GGA-PBE predicts that B2 ZrRu has an electronic density of states near the Fermi level (within about 0.2 eV) of 0.315 states/eV per atom, a Fermi velocity averaged over the Fermi surface of 6.584 10⁵ m/s, a direction-averaged Drude plasma frequency of 4.689 eV and a direction-averaged resistivity scaling figure of merit (ρ0λ) of 17.10 10⁻¹⁶ Ω m². r²SCAN gives loellingite iron diarsenide (uniaxially strained by +3% along [100], zero transverse strain) a total energy per atom referenced to zero strain of 13.46 meV atom⁻¹ and a uniaxial stress (+ tensile, − compressive) of 9.412 GPa. GGA-PBEsol predicts that ReP2 (P6_3/mmc) (remark: without LO-TO splitting) has a highest-frequency Γ mode without LO–TO splitting of 423 cm^-1. GGA-PBEsol gives ε-titanium(II) hydride (P = 9 GPa) a volume of 6.6 Å^3/atom. Experimentally, TiH2 (I4/mmm) at ambient pressure has a volume of 7.25 Å³/atom (diffraction).